Simulation summary

Compound	Space group	System	Theory	Result	measured
Ga₃AuPd₂Mg₃	No. 189	-	DFT (r2SCAN)	ab-plane electron-phonon resistivity at 300 K 14.02 μΩ·cm; phonon-limited resistivity along the c axis at 300 K 19.94 μΩ·cm; total EPC strength λ 0.382; average distance an electron travels between collisions at 300 K 10.85 nm	-
alpha-vanadia	No. 59	biaxial ε_∥ = +0.5%, (001) plane	HSE06+BSE	E_b (lowest direct exciton) 1.198 eV; optical gap (lowest bright exciton) 2.947 eV	-
CdHg₄Se₂Te₃	No. 44	-	DFT-PBEsol	lowest zone-center optical phonon frequency (negative if imaginary) 16.08 cm^-1	-
strontium bromoiodide	No. 62	-	DFT-PBEsol	formation enthalpy -2.13 eV/atom	-
rubidium hexabromostannate(IV)	No. 87	-	evGW0@r²SCAN	calculated E_gap 3.82 eV	-
BaAlBSnO₆	No. 146	-	DFT (r2SCAN)	conduction-band effective mass 0.48 m₀	-
SnSc₂Se₄	No. 12	-	PET-OMAD-S (machine-learned potential)	formation enthalpy -1.32 eV/atom	-
AlZr₂N	No. 166	lattice parameters set to Ti₂AlN values	MS-B86bl	mean density of states in a window of roughly ±0.2 eV centred on E_F 0.291 states/eV per atom; mean carrier speed at the Fermi energy 5.343 10⁵ m/s	-
GaBP2	P-4m2	+1.6% uniaxial strain along [100], other dimensions held	DFT (LDA)	strain-induced change in total energy 2.795 meV per atom; uniaxial stress σ (positive in tension) 3.665 GPa	-
AuGeAs	No. 160	-	PET-MAD-S 1.6+D3(BJ) (machine-learned potential)	mean atomic volume 24.0 A^3/atom	-
AlPt₂Zr₂Sb	No. 122	-	hybrid DFT (HSE06)	density ρ 9.680 g/cm³; average nearest-neighbor distance 2.675 Å; length of lattice vector a 6.278 Å; lattice parameter c 12.56 Å; Pt-site bond length averaged over the 8 nearest neighbours 2.719 Å	-
CZGSe	No. 82	-	DFT-PBEsol	C44 40.36 GPa; Poisson's ratio ν_H in the Hill approximation 0.315; polycrystalline longitudinal sound velocity 4.398 km s⁻¹; shear sound speed (polycrystalline) 2.287 km s⁻¹; Debye temperature from elastic constants 274.5 K	Cu2ZnGeSe4 (I-42m): Debye temperature = 260 K (polycrystal, from elastic constants, from ultrasonic pulse-echo speeds of sound)